First-principles data

When the TaW2Mo8(110) surface (space group C2/m, no. 12) (4.1 Å thick film) is calculated with r²SCAN, the calculated energy gap is 0.00 eV.
When the Hf4MnRh3(110) surface (space group P4/mmm, no. 123) (9.1 Å thick film) is calculated with HSE, the calculated energy gap is 0.00 eV.
When Ba2LaAg6 (space group P6/mmm) is calculated with HSE, the calculated energy gap is 0.00 eV.
When the (100) surface of SrIr2Ge2 (space group I4/mmm) (6.3 Å film) is calculated with rVV10, the calculated energy gap is 0.00 eV.
When Pt3Sn4 (space group C2/m, no. 12) is calculated with HISS, the calculated energy gap is 0.00 eV.
We ran r²SCAN on a film, in (001) orientation, of MgV5Ru6 (≈13-Å-thick layer, film plane {110} in the underlying cubic frame) and found that its calculated energy gap is 0.00 eV.
We ran WC on the LiOsF6(10-10) surface (space group R-3, no. 148) (4.6 Å thick film) and found that its calculated energy gap is 0.59 eV.
When the Ir4Al(101) surface (space group I4/m, no. 87) (9.7 Å thick film) is calculated with GGA-PBEsol, the calculated energy gap is 0.00 eV.
When Ca2Pb4Te3Se3 (space group Pmmm) is calculated with N12-SX, the calculated energy gap is 1.34 eV.
When YCuOSe (space group P4/nmm, no. 129) is calculated with WC, the calculated energy gap is 1.14 eV. Experimentally, YCuOSe (P4/nmm) has a band gap of 2.58 eV (tetragonal layered LaCuOS-type, powder, diffuse reflectance).
When the (001) surface of ZrMoGe (space group Pnma) (16.6 Å film) is calculated with HSE, the calculated energy gap is 0.00 eV.
When the NiCu2Al2(010) surface (space group Cm, no. 8) (7.1 Å thick film) is calculated with HISS, the calculated energy gap is 0.00 eV.